{"compound": "CaN6", "space_group": "Fddd", "system": "-2.4% biaxial strain in the (100) plane", "method": "HSE06", "a-axis lattice constant [angstrom]": 6.040, "lattice constant b [angstrom]": 10.83, "unit-cell edge length c [angstrom]": 11.17, "crystallographic density Dx [g/cm3]": 2.256, "average distance from each atom to its closest neighbor [angstrom]": 1.360, "minimum first-shell distance around Ca [angstrom]": 2.508, "observed": "CaN6 (Fddd): a = 5.954, b = 11.036, c = 11.331 Å (single crystal, single-crystal X-ray diffraction, on the paper's own axes); unstrained CaN6 (Fddd): density = 2.2 g/cm³"}
{"compound": "orthorhombic Sr2Nb2O7", "space_group": "Cmc2_1", "system": "-4.5% biaxial strain in the (001) plane, other dimensions held", "method": "PBEsol", "electron effective mass [m₀]": 1.12}